Simulation summary

crystal; symmetry; system; functional; result; experiment
orthorhombic Y₂Mn₃RuSi₄; C222, No. 21; -; r²SCAN+rVV10; volume per atom 16.0 Å^3/atom; -
cubic antiperovskite Ca3GeO; Pm-3m; -0.75% uniaxial strain along [001]; SCAN0; "calculated Eg^dir 1.291 eV; energy relative to the unstrained structure 0.443 meV per atom; uniaxial stress (tension positive) -0.984 GPa"; unstrained Ca3GeO (Imma): band gap 0.8 eV (powder, diffuse reflectance)
HfRu2Sb; P4/mmm; -; r²SCAN; calculated band gap 0.00 eV; -
monoclinic BaLuPd₂P₂; C2/m, No. 12; -; HSE06; calculated band gap 0.00 eV; -